crystal & space group & case & theory & remark & result & measured \\
\hline
hexagonal MgB2 & - & - & isotropic Eliashberg theory in PBEsol & - & superconducting temperature by isotropic Eliashberg theory 9.5 K & superconducting temperature 39 K (by resistivity and magnetic susceptibility, on a polycrystal) \\
La3Cu3Bi2Sb2(310) surface & I2_13 & - & r2SCAN meta-GGA & may be polar & surface energy 1.0 J/m2 & - \\
MgGa2Se4 & R-3m & wavelength: 850, thickness: 1000, diameter: 20, bias: 1, gap: HSE06, bands: hse06 & a photodiode's simulation (drift-diffusion, with HSE06's gap and carriers and r2SCAN+rVV10's spectrum) & - & photodiode bandwidth 2.73 GHz; quantum efficiency at 850 nm 40 %; bandwidth-efficiency product 1.10 GHz; saturation current density 307.3 A/cm² & - \\
LiAgSn2Si3As6 & I222 & temperature: 300, bands: hse06, carriers: holes, doping: 19 & perturbation theory (r2SCAN) & - & electronic permittivity, as AMSET was given it 13.4 & - \\
Y4ZrRh2N & C2/c & - & DFT (PBEsol) & - & formation energy -0.9 eV/atom & - \\
RbNbO3 & P4mm & - & r2SCAN meta-GGA & - & bulk modulus 62 GPa & - \\
KIn4(PF6)4Br & I4 & - & HSE06 hybrid DFT & - & calculated band gap 5.0 eV & - \\
Na11AgAl4F24(0001) surface & R3 & - & r2SCAN meta-GGA & - & surface energy 0.5 J/m2 & - \\